Simulation summary

BeB₂N₂ (space group P6₃/mmc); r²SCAN; E_f: -0.5 eV atom⁻¹
potassium iron fluoride (KFeF₄) (space group Cmcm); r²SCAN+U; calculated bandgap energy: 3.6 eV
Y3NiAl3Si2 (space group P-62m); GGA-PBE; magnetic moment: 0.0 μB/atom
copper vanadium oxide (Cu₃VO₄) (space group I4̄2m); r²SCAN; density: 5.53 g/cm^3; decomposition energy (negative if stable): 53 meV atom⁻¹; cohesive energy of the solid: 4.81 eV atom⁻¹
CoFe3O6 (space group Pna21); r²SCAN; magnetic moment: 0.0 μB/atom
wurtzite MgS; a fit to the RPA's screening (on r²SCAN's bands); inverse range of the dielectric screening: 1.19 Å⁻¹
TaSbO₄ (space group C2/c); r²SCAN+D4; magnetic moment: 0.0 μB/atom
lithium nickel nitride (Li₇NiN₂) (space group P3m1); r²SCAN; atomic volume: 12 Å³ per atom
lithium rhenium oxide (LiReO₄) (space group F4̄3m); r²SCAN; atomic volume: 25 Å³ per atom; vs experiment: LiReO4 (P-1): volume = 14.47 Å³/atom (diffraction)
Ca2CoFeO6 (space group P21/c); r²SCAN+U; maximum local magnetic moment: 3.31 Bohr magnetons
cesium barium uranium oxide (Cs₂Ba₂U₂O₉) (space group P3̄m1); HSE06; calculated bandgap energy: 3.7 eV
monoclinic Y2O3 (space group C2/m); DD-r²SCANH with spin-orbit coupling; DD-r²SCANH Eg(min. direct) − Eg(fundamental): 0.21 eV